Computed values

When Cu_{Mg} in MgPd5P (#123) (1 out of 4) is calculated with GGA-PBEsol, the DOS near EF (about ±0.4 eV) is 0.397 states/eV per atom.

We ran GGA-PBEsol on CoCu (10-10) (#164) (4.3 Å thick film) and found that its magnetization M is 0.84 μB per atom.

We ran GGA-PBEsol on W3Zr2Si4 (C2/m) and found that its volume is 15.6 Å³/atom.

We ran GGA-PBEsol on N_{O} (4-fold site) in hafnium(IV) oxide (HfO2) (#61) (1 out of 32) and found that its net magnetic moment of the simulation cell (spin only) is 1 Bohr magnetons and its maximum atom-resolved spin moment is 0.484 Bohr magnetons.

When a neutral Ta-on-Nb antisite in TaNbO5 (Pmc21) (28-atom cell, from the pure elements) is calculated with PET-OMat-S (machine-learned potential), the defect formation energy is -1.02 eV.

When La2Pd2Pt2Ga3Al3 (#164) is calculated with PET-MAD-S 1.6 (machine-learned potential), the VRH shear modulus G is 53.59 GPa, the E_VRH is 137.0 GPa, the highest Γ-point phonon frequency of the simulation cell is 407.7 cm-1 and the E_mix (ref. La2Pd4Ga3Al3 and La2Pt4Ga3Al3, both P6/mmm) is -6.540 meV atom⁻¹.

We ran PBE+D3(BJ) on cubic gallium monophosphide (110) (11.6 Å thick film) and found that its ionization potential is 5.28 eV. Experimentally, the (110) surface of GaP (F-43m) has an ionisation energy of 6.01 eV ((110) face).

We ran GGA-PBE on 4H-carborundum (10-10) (H-terminated 8.0 Å slab) and found that its E_vac − E_CBM is 2.29 eV.

We ran PW91 on the (001) surface of HfZrO4 (P21) (10.5 Å film) (remark: doubtful: it includes the strain energy of another functional's geometry) and found that its surface energy γ is 2.44 J/m^2.

When ZrTiGe2 (010) (#38) (5.8 Å thick film) is calculated with GGA-PBEsol, the DOS near EF (about ±0.2 eV) is 0.867 states/eV per atom.

When AuTlSe2 (I-4m2) is calculated with r²SCAN, the formation enthalpy is -0.02 eV/atom.

When a 2D slab of BiSbTe2Se (#160) (layer count 3) is calculated with r2SCAN+D3(BJ) (remark: doubtful: it includes the strain energy of another functional's geometry), the cleavage energy is 0.36 J/m^2.

We ran GGA-PBEsol on the (100) surface of Ta5MoC6 (C2/m) (9.4 Å film) and found that its mean nearest-neighbour (NN) spacing is 2.144 angstrom, its slab thickness between the outermost nuclei is 8.008 angstrom and its min. internuclear distance is 2.083 angstrom.

When spinel MnRh2O4 is calculated with HSEsol (remark: not the ground state), the maximum atom-resolved spin moment is 4.056 Bohr magnetons.

When Si_{Ge} in Ta6SnGe (#200) (1 out of 4) is calculated with LDA (remark: doubtful), the DOS near EF (about ±0.4 eV) is 0.891 states/eV per atom.

When V_{Ru}^0 in TiNbRu2 (#123) (32 atoms per supercell) is calculated with LDA, the DOS near EF (about ±0.4 eV) is 0.705 states/eV per atom.

We ran LDA on InAl4Sb5 (11-20) (#160) (4.4 Å thick film) (remark: doubtful: it includes the strain energy of another functional's geometry) and found that its surface energy γ is 0.56 J/m^2.

When HfZrTiN3 (Imm2) is calculated with GGA-PBEsol, the volume is 10.9 Å³/atom.

When H_{N} (site 1 of 3) in Hf3CN2 (#10) (1 out of 8) is calculated with MACE-MPA-0 (machine-learned potential), the energy of substitution is 3.02 eV.

We ran r²SCAN on MnNbC2 (10-10) (#194) (7.3 Å thick film) (remark: doubtful: it includes the strain energy of another functional's geometry) and found that its surface energy γ is 2.04 J/m^2.

When Te3Se (#229) is calculated with SevenNet-l3i5 (machine-learned potential), the volume is 29.8 Å³/atom.

We ran MS2 on LiSc2Ga2 (P4/mbm) and found that its DOS near EF (about ±0.2 eV) is 0.688 states/eV per atom.

When a neutral Tl-on-Pd antisite (site 3 of 3) in ZrAl3-type Pd3Tl (I4/mmm) (32-atom cell, Pd-rich) is calculated with PET-OMat-S (machine-learned potential), the defect formation energy is 1.21 eV.

When V_{Zr}^0 (site 2 of 2) in HfZr2Ti3N6 (#1) (36 atoms per supercell) is calculated with optB88-vdW, the DOS near EF (about ±0.4 eV) is 0.343 states/eV per atom.

When Si substituting for Ge in a sheet of Sb2Ge3O9 (1 in 6) is calculated with r²SCAN, the E_vac − E_CBM is 1.97 eV.

We ran HSE06@PBE on a 2D slab of diantimony triselenide (Sb2Se3) (#62) (1 monolayer) and found that its calculated bandgap is 1.33 eV. In the lab, bulk Sb2Se3 (orthorhombic, Pnma) shows a band gap of 1.2 eV (0 K, approximate).

We ran rev-vdW-DF2 on a 2D slab of CdI2-type iron dibromide (layer count 2) and found that its mean nearest-neighbour (NN) spacing is 2.602 angstrom, its vertical distance between the top and bottom atoms is 9.244 angstrom and its average spacing between adjacent layers is 6.225 angstrom.

When the (001) surface of Sc2AlN3 (C2/m) (11.8 Å film) is calculated with GGA-PBE, the ionization potential is 3.61 eV.

We ran GGA-PBEsol on face-centered cubic metallic silver (001) (10.1 Å thick film) and found that its surface energy γ is 1.10 J/m^2. In the lab, Ag (Fm-3m) shows a mean surface energy of 1.14 J/m².

When Al3BP4 (#215) is calculated with r²SCAN, the calculated bandgap is 1.33 eV.

When NiCuAl (#44) is calculated with GGA-PBE, the DOS near EF (about ±0.4 eV) is 0.422 states/eV per atom.

When the (11-20) surface of Co2Pd (P-3m1) (6.6 Å film) is calculated with GGA-PBE, the magnetization M is 1.36 μB per atom.